DFT results

crystal  symmetry  system  theory  volume [A^3/atom]  experiment
Ba2BiTaO6  P4/mmm  at 16 GPa  TPSS  14  -
Ba3CrDyS6  R-3c  -  PBE  26  -
Pt4GeV  P-6m2  -2.4% biaxial strain in the (0001) plane  PBEsol  14  -
Se2Te2TiW  P-6m2  -  rev-vdW-DF2  24  -
CN2Nb2Ta  C2  +3.6% isotropic strain within the (100) plane  PET-OMat-S (machine-learned potential)  12  -
Ge2NiPt  Pmc2_1  +1.2% isotropic strain within the (001) plane  PET-MAD-S 1.6 (machine-learned potential)  15  -
Nb2O9Pb3Zr  P4/mmm  +1% isotropic strain within the (001) plane  PBEsol  14  -
Cu4Mg4AsP3  P-43m  -  PBE  17  -
HfN  P6_3/mmc  -2% isotropic strain within the (0001) plane  PET-MAD-S 1.6 (machine-learned potential)  11  unstrained HfN (Fm-3m): volume 11.53 Å³/atom (diffraction)
hcp Cd  P6_3/mmc  -  MACE-MPA-0 (machine-learned potential)  23  volume 21.59 Å³/atom (diffraction)
Al3AsN2  P3m1  -  PBE  14  -
Hf3N4Ta  R-3m  -  vdW-DF-cx  11  -